Computed values

Al2 As1 B3 N4 in Imm2
functional: PET-OMAD-S (machine-learned potential)
remark: without LO-TO splitting
top zone-centre optical mode: 972 cm⁻¹

chalcopyrite zinc germanium arsenide in I-42d, (001) in-plane biaxial strain of +3.6%
functional: PET-OMAD-S (machine-learned potential)
remark: without LO-TO splitting
top zone-centre optical mode: 256 cm⁻¹
expt.: unstrained ZnGeAs2 (I-42d): highest zone-centre phonon = 276 cm⁻¹ (room-temperature micro-Raman)

F3 La3 S1 Se2 in R32, at the lattice parameters of Y3Se2SF3
functional: r²SCAN
remark: without LO-TO splitting
top zone-centre optical mode: 455 cm⁻¹

Co1 Mo2 Rh1 in Pmmm, +2.4% strain applied along the [001] axis
functional: PBEsol
remark: without LO-TO splitting
top zone-centre optical mode: 219 cm⁻¹